Calculated properties

Compound & Space group & System & Theory & Volume [Å³/atom] & measured \\
\hline
wurtzite HgS & P63mc & - & r²SCAN & 26.1 & HgS (F-43m): volume 25.05 Å³/atom (diffraction) \\
Ta4W & R-3m & - & r²SCAN & 17.5 & - \\
YGaH6 & R-3m & +2% biaxial strain in the (0001) plane & rVV10 & 9.0 & - \\
ZrWSi & Fmmm & - & r2SCAN+SOC & 16.3 & - \\
In3AlN4 & R3m & - & GFN1-xTB (tight binding) & 16.1 & - \\
Pb2SeTe & R-3m & +1.5% biaxial strain in the (0001) plane & CHGNet 0.3.0 (machine-learned potential) & 32.8 & - \\
BaMg2P2 & I4/mmm & - & MACE-MPA-0 (machine-learned potential) & 24.1 & - \\
CsTlO2 & R-3m & -0.75% biaxial strain in the (0001) plane & DFT-LDA & 17.1 & - \\
BiAsSe3 & R3m & at 1 GPa & r2SCAN+rVV10 & 25.3 & - \\
In4AlN5 & R3m & - & GGA-PBEsol & 14.5 & - \\
TiVCr4 & F-43m & - & MACE-MPA-0 (machine-learned potential) & 13.1 & - \\
B2 RhAl & - & - & HISS & 12.9 & - \\
Sc2GaN3 & P3m1 & - & PET-OMAD-S (machine-learned potential) & 13.3 & - \\
Rb2BiSbO4 & C2 & +3% uniaxial strain along [100] & GGA-PBEsol & 21.0 & - \\
HgAlTlSnBr4 & Cm & - & r²SCAN & 32.4 & - \\
CAl4Cl6O & R3m & - & SevenNet-0+D3(BJ) (machine-learned potential) & 25.4 & - \\